First-principles data

[r2SCAN meta-GGA] orthorhombic NaInGeO4 (Pnma): bulk elastic modulus = 109 GPa
[r2SCAN meta-GGA] Na8GdGa4AlGe6O24(BH4)2 (P-4): computed band gap Eg = 4.33 eV
[an estimate of Ce³⁺'s light (r²SCAN+U ΔSCF and a learned potential's force constants, scaled to measurement)] N-YAM (Y4Si2O7N2): estimated Ce³⁺ 5d→4f emission energy = 2.71 eV
[r2SCAN meta-GGA] monoclinic La2MnNbO6 (P2_1/c): computed smallest direct gap = 0.52 eV
[HSE06 hybrid DFT] tetragonal Mn2SnO6 (P4_2/mnm): computed smallest direct gap = 2.25 eV
[DD-r²SCANH with spin-orbit coupling] monoclinic Ag2ZnSiO4 (Pc): computed band gap Eg = 3.19 eV
[r2SCAN meta-GGA] orthorhombic MnCo5Ga6 (Immm): total magnetic moment per atom = 0.00 Bohr magnetons per atom
[r²SCAN+rVV10] monoclinic VTeO4F (P2_1): theoretical density = 4.62 g/cm³, E_compound − E_competing phases = 34 meV/atom, cohesive energy Ec = 4.82 eV atom⁻¹
[r2SCAN meta-GGA] orthorhombic Ti3AgAu2Al3 (Cmcm), (3 1 2) surface plane: E_surf = 1.13 J/m²
[r²SCAN+rVV10] orthorhombic DyAl3C3 (Pbca): volume per atom = 12.4 Å³ per atom
[HSE06 hybrid DFT] orthorhombic Lu2Mg3O6 (Fddd): computed smallest direct gap = 5.81 eV
[r2SCAN meta-GGA] monoclinic NaSrInO3 (C2/m): total magnetic moment per atom = 0.00 Bohr magnetons per atom